Computed values

formula  symmetry  system  theory  remark  result  experimental value
CdHg3Te4  P-43m  -  DFT (PBEsol)  -  average volume per atom 35 A^3/atom  -
TaWSe$_{4}$  P$\bar{6}$m2  uniaxial strain ε = +1.5% along [11$\bar{2}$0]  PBE+D3(BJ)  -  calculated band gap 0.0 eV  -
FePd3B2  Fmm2  -  SevenNet-l3i5 (machine-learned potential)  not the ground state  average volume per atom 11 A^3/atom  -
PtCu$_{2}$Al  R$\bar{3}$m  -  EAM (force field)  doubtful: it relaxed to a cell whose proportions differ from the given one's by over 8%  c$_{44}$ 29.30 GPa; Poisson's ratio (Voigt–Reuss–Hill average) 0.358; longitudinal sound velocity v$_{l}$ (polycrystalline) 3.857 km s⁻¹; polycrystalline transverse sound velocity 1.812 km s⁻¹; Debye temperature from elastic constants 255.6 K  -
RbAgF$_{3}$  Pm$\bar{3}$m  relaxed from Cmmm  DFT (PBE)  -  ΔE$_{f}$ -2.0 eV atom⁻¹  -
CoAl$_{2}$  Cmmm  -  DFT (LDA)  -  unit-cell parameter a 4.114 Å; unit-cell parameter b 12.21 Å; c 2.922 Å; density ρ 5.107 g/cm3; average nearest-neighbor distance 2.450 Å; shortest bond length from Co to its first coordination sphere 2.432 Å  -
AgCu$_{3}$Co$_{2}$Sn$_{2}$  R3m  -  MACE-MPA-0 (machine-learned potential)  -  average volume per atom 15 A^3/atom  -
Li$_{2}$FeS$_{3}$  C2/m  -  DFT (PBEsol)  -  average distance from the S site to its 6 nearest neighbors 2.466 Å  -
wurtzite InAs  P63mc  -  DFT (LDA)  doubtful  c$_{44}$ 21.67 GPa; Poisson's ratio (Voigt–Reuss–Hill average) 0.315; Vickers hardness H$_{V}$ from an empirical formula 3.848 GPa; longitudinal sound velocity v$_{l}$ (polycrystalline) 4.051 km s⁻¹; polycrystalline transverse sound velocity 2.108 km s⁻¹; Debye temperature from elastic constants 232.7 K  InAs (F-43m): Poisson's ratio = 0.28 (polycrystal), Knoop hardness = 4.22 GPa, longitudinal speed of sound = 4.28 km/s, transverse speed of sound = 2.35 km/s; InAs (sphalerite, F-43m): Debye temperature = 249 K
BN  P-6m2  -0.8% biaxial strain in the (0001) plane  r2SCAN+rVV10  -  calculated band gap 4.9 eV  unstrained BN (P-6m2): optical gap = 6.04 eV (deep-UV cryogenic micro-photoluminescence of the exciton)
Ba2TiRuO6  Fm-3m  started as I4/m  hybrid DFT (HSE06)  -  calculated band gap 0.0 eV  -
trigonal Se  P3221  +0.8% biaxial strain in the (0001) plane  PBE+D3(BJ)  without LO-TO splitting  highest phonon wavenumber at q = 0 (without LO–TO splitting) 204 cm⁻¹  unstrained Se (trigonal, P3121): highest zone-centre phonon = 237 cm⁻¹ (A1 Raman)
NiAl$_{2}$  I4/mmm  (001) biaxial strain, ε = -1%  DFT (LDA)  -  average DOS within approximately ±0.2 eV of the Fermi level 0.267 states/eV per atom; mean Fermi speed 7.922 10⁵ m/s  -
BaSrHf2O6  P4/mmm  +1.5% biaxial strain in the (001) plane  HSE06@PBE  -  calculated minimum direct energy gap 5.605 eV  -
hcp Zn  -  uniaxial strain ε = -2% along [0001]  DFT (r2SCAN)  -  lowest zone-centre optic mode frequency (negative when imaginary) 82.48 cm⁻¹  -
AlB$_{5}$P$_{6}$  P$\bar{6}$2m  at 2 gigapascals  DFT (PBE)  doubtful  average DOS within approximately ±0.4 eV of the Fermi level 0.082 states/eV per atom  -
gamma-SnF2  P41212  -  DFT (PBEsol)  -  unit-cell parameter a 5.051 Å; c 8.182 Å; density ρ 4.987 g/cm3; average nearest-neighbor distance 2.127 Å; shortest bond length from Sn to its first coordination sphere 2.127 Å; longest Sn–neighbour distance in the first coordination sphere 2.324 Å  SnF2 (monoclinic, C2/c): density = 4.85 g/cm³
rock-salt TiC  Fm-3m  at 4 GPa  MEAM (force field)  -  average volume per atom 11 A^3/atom  TiC (Fm-3m) at ambient pressure: volume = 10.13 Å³/atom (diffraction)
Pb2SSe  Amm2  -  HSE03  -  calculated minimum direct energy gap 1.332 eV  PbS0.5Se0.5 (alloy, Fm-3m): band gap = 0.33 eV (300 K)
siderite (FeCO$_{3}$)  -  -  DFT (r2SCAN)  -  average volume per atom 10 A^3/atom  volume = 9.75 Å³/atom (diffraction)
SnGeSi$_{2}$O$_{8}$  C2  uniaxial strain ε = -1.6% along [100]  DFT (r2SCAN)  -  conduction-band effective mass 0.59 m0  -
Li$_{2}$Mn$_{3}$GaO$_{8}$  R$\bar{3}$m  at 12 gigapascals  SevenNet-l3i5 (machine-learned potential)  -  average volume per atom 10 A^3/atom  -
Mn$_{2}$FeNi  P4/mmm  -  SevenNet-l3i5 (machine-learned potential)  doubtful: it relaxed to a cell whose proportions differ from the given one's by over 8%  polycrystalline shear modulus in the Voigt-Reuss-Hill approximation 69.50 GPa; Hill-averaged Young's modulus 181.2 GPa; c$_{11}$ 207.5 GPa; c$_{12}$ 164.3 GPa; c$_{13}$ 106.6 GPa; c$_{33}$ 219.8 GPa  -
anti-ThCr2Si2-type Er$_{2}$BiO$_{2}$  -  at 8 gigapascals  rSCAN  -  net magnetization 1.2 μB per atom  -
CuIn$_{2}$SbS$_{2}$  I$\bar{4}$m2  -  PET-MAD-S 1.6 (machine-learned potential)  -  polycrystalline shear modulus in the Voigt-Reuss-Hill approximation 20.67 GPa; Hill-averaged Young's modulus 55.34 GPa; c$_{11}$ 97.97 GPa; c$_{12}$ 33.84 GPa; c$_{13}$ 47.72 GPa; c$_{33}$ 65.21 GPa  -
KMgSb  P4/nmm  -3% biaxial strain in the (001) plane  DFT (LDA)  -  average volume per atom 29 A^3/atom  unstrained KMgSb (P4/nmm): volume = 31.65 Å³/atom (diffraction)
Na$_{2}$MgSn  P6$_{3}$/mmc  (0001) biaxial strain, ε = -1.5%  PET-OMat-S (machine-learned potential)  -  E$_{strain}$ 3.100 meV atom⁻¹; mean in-plane stress σ$_{∥}$ (positive = tensile) -1.226 GPa  -
V3Mn3Sn2  P-6m2  -0.8% biaxial strain in the (0001) plane  SCAN  -  average DOS within approximately ±0.2 eV of the Fermi level 0.732 states/eV per atom; DOS spin polarization near E$_{F}$ -19.86 %; max. atomic spin moment m$_{s}$ 2.084 μB  -
Ca$_{4}$Al$_{2}$TaNbO$_{12}$  I4/mmm  -  MACE-MPA-0 (machine-learned potential)  -  ΔE$_{f}$ -3.1 eV atom⁻¹  -
AuGaSSe  P$\bar{6}$m2  -  PBE+D3(BJ)  -  average DOS within approximately ±0.2 eV of the Fermi level 0.356 states/eV per atom  -
wurtzite ZnSe  -  -  HSE06+D3(BJ)  -  calculated band gap 2.6 eV  band gap = 2.79 eV (wurtzite, 300 K, direct)
TaNbN2  Cm  -1% biaxial strain in the (010) plane  DFT (r2SCAN)  -  longest Nb–neighbour distance in the first coordination sphere 2.180 Å; out-of-plane strain ε$_{⊥}$ for the (010) orientation 1.149 %  -